formula	symmetry	case	method	remark	computed direct band gap [eV]	expt.
Ge$_5$STe$_4$(010) surface	No. 8	film thickness 8.2 Å	HSE06@PBE	doubtful	1.121	-
wurtzite ZnS	P63mc	(11-20) surface, 7.7 Å film	HSE06@PBE	-	3.758	bulk ZnS (2H, P63mc): band gap = 3.91 eV (2 K, gap at Gamma)
In$_2$PSb(11-20) surface	No. 156	film thickness 13.3 Å	r2SCAN	-	0.735	-
α-sodium metavanadate(001) surface	No. 15	film thickness 8.3 Å	PBEsol	-	2.777	bulk NaVO3 (C2/c): band gap = 3.1 eV (powder, 295 K, diffuse reflectance)
NaLaOSe(11-20) surface	No. 160	film thickness 4.0 Å	PBE+D3	-	3.004	-
wolframite-type scandium tantalate(001) surface	-	film thickness 7.7 Å	PBEsol	-	2.988	-
WMoSe2Te2	Cm	-	HSE06@PBE	-	1.417	-
AlN	Fm-3m	(001) surface, 16.2 Å film	PBE+D4	-	3.582	AlN (F-43m): smallest direct gap = 5.93 eV (film, spectroscopic ellipsometry)
Ga$_4$AlSb$_5$	No. 44	-	PBE	doubtful: the gap is so narrow that the bands may be crossed or inverted	0.059	Al0.2Ga0.8Sb (alloy, F-43m): band gap = 0.94 eV (300 K, cast ingot, p-type 8.6e17 to 2.8e18 cm-3, optical)
Na$_2$PS$_3$(110) surface	No. 12	film thickness 5.6 Å	PBEsol	-	3.157	-
ZnO (zinc oxide)	-	slab cut parallel to the (110) plane, thickness t ≈ 10 Å	PBE	-	1.138	-
LiSi$_2$N$_3$(110) surface	No. 36	film thickness 13.8 Å	r2SCAN	-	4.372	-
Si$_4$H	-	two-dimensional (2D) nanosheet, H → Br in the outermost H layer	PBEsol	-	1.392	-
3C-silicon carbide(110) surface	-	H-terminated 6.2 Å slab	PBE0@PBE	-	4.088	bulk SiC (cubic, F-43m): smallest direct gap = 6.0 eV (300 K)
scheelite-type silver perrhenate(001) surface	-	film thickness 11.3 Å	SCAN	-	2.359	-
CsMgCl$_3$ (cesium magnesium chloride)	No. 194	(10-10) surface, film thickness 18.7 Å	PBE0@PBE	-	7.192	bulk CsMgCl3 (P63/mmc): band gap = 8.5 eV
Li2NbBiO6	R-3	(11-20) surface, 10.5 Å film	HSE06@PBE	-	2.331	-
PbF$_2$ (lead fluoride)	-	slab cut parallel to the (001) plane, thickness t ≈ 8 Å	HSE06	-	5.773	-
alpha-GeSe	Pnma	-	vdW-DF-cx	-	0.806	smallest direct gap = 1.21 eV (orthorhombic layered, 300 K, photoreflectance)
BaS (barium sulfide)	-	slab cut parallel to the (110) plane, thickness ~11 Å, Ca replacing the outermost Ba atoms	HSE06@PBE	-	2.553	-
Al4PAs2Sb	R3m	-	HSEsol	-	1.270	-
La3YO6	P3m1	-	PBE	-	3.991	-
monoclinic GaAlO$_3$	No. 12	-	HSE06@PBE	-	5.364	GaAlO3 (alloy, R-3c): band gap = 6.45 eV (film, XPS energy-loss onset)
MgTe	F-43m	(110) surface, 20.7 Å film	HSE06	-	3.192	bulk MgTe (F-43m): band gap = 3.5 eV (quoted in the Experimental column of Table 1)
W$_2$MoSi$_6$	No. 21	-	HSE03	-	0.855	-
t-zirconia(100) surface	-	film thickness 14.3 Å	revPBE	-	3.531	ZrO2 (tetragonal, P42/nmc): smallest direct gap = 5.87 eV (film, nanostructure, 5 nm layers in Al2O3 nanolaminate, Al2O3 absorption subtracted, optical transmission and reflection)
MgSn3O4	I4mm	sheet, 2 layers	rev-vdW-DF2	-	2.059	-
ScAlN$_2$(110) surface	No. 123	film thickness 10.7 Å	PBEsol	-	1.226	-
corundum-type indium oxide(0001) surface	No. 167	film thickness 14.6 Å	HSE06@PBE	-	2.661	bulk In2O3 (cubic, Ia-3): band gap = 2.8 eV (direct)
LuOBiS2	P4/nmm	-	HSE06@PBE	-	1.131	-
Al$_2$AsP(11-20) surface	No. 156	film thickness 11.9 Å	HSE06@PBE	-	2.371	-
alpha-GeTe	R3m	(11-20) surface, 8.3 Å film	HSE06@PBE	-	1.041	-